Calculated properties

* AgCuSr2P2 in P-6m2: hybrid DFT (HSE06) CBM effective mass 0.70 m_0
* Al3N2P in Imm2, biaxially strained by -1.6% in the (001) plane: PET-OMat-S (machine-learned potential) volume per atom 13.2 Å^3/atom
* K3Cd2Cl7 in I4/mmm: DFT (PBEsol) (remark: doubtful) harmonic average of the effective mass of holes over crystal directions 1.726 m_0
* CdO (cadmium oxide) in R3m: DFT (PBEsol) volume per atom 16.3 Å^3/atom [experiment: CdO (Fm-3m): volume 12.94 Å³/atom (diffraction)]